First-principles data

* Ca2ZnAl6 (C2/m): r²SCAN+SOC cell volume per atom 20.0 Å³ per atom
* AgTlSnCl3F3 (P1): DFT (PBEsol) cell volume per atom 24.2 Å³ per atom
* rhombohedral PbSnS2 (R3m): SevenNet-0 (machine-learned potential) cell volume per atom 27.2 Å³ per atom
* Cs2TaNbO6 (Imm2): HSE06 hybrid DFT cell volume per atom 18.7 Å³ per atom
* tetragonal MnCoGa (I4mm): HSE06 hybrid DFT (remark: doubtful) cell volume per atom 13.6 Å³ per atom
* cubic In4Ni4BiSb3 (P-43m): DFT-LDA cell volume per atom 19.8 Å³ per atom
* orthorhombic TiNbGaAl (Pmmm), (100)-plane biaxial strain: +1%: r2SCAN meta-GGA cell volume per atom 16.1 Å³ per atom
* tetragonal AgZn2InSe4 (I-42m), (001)-plane biaxial strain: -4.5%: HSE06 hybrid DFT cell volume per atom 24.6 Å³ per atom
* hexagonal ScSe (scandium monoselenide) (P63mc): r2SCAN meta-GGA cell volume per atom 27.3 Å³ per atom; vs experiment: ScSe (Fm-3m): volume 20.09 Å³/atom (diffraction)
* hexagonal LuSH (P-6m2): DFT (PBEsol) cell volume per atom 13.5 Å³ per atom
* orthorhombic Sc2ZrN (Immm): DFT (PBEsol) cell volume per atom 17.7 Å³ per atom
* cubic NbMo (Pm-3m): r²SCAN-L cell volume per atom 16.8 Å³ per atom
* NaAcPb2S4 (I4/mmm): r²SCAN+rVV10 cell volume per atom 26.4 Å³ per atom
* rhombohedral BaLuTe2 (R-3m): DFT-LDA cell volume per atom 31.8 Å³ per atom
* cubic HfRuAl2 (F-43m): DFT (PBEsol) cell volume per atom 15.5 Å³ per atom
* rhombohedral NaAuF6 (R-3): r2SCAN meta-GGA cell volume per atom 13.0 Å³ per atom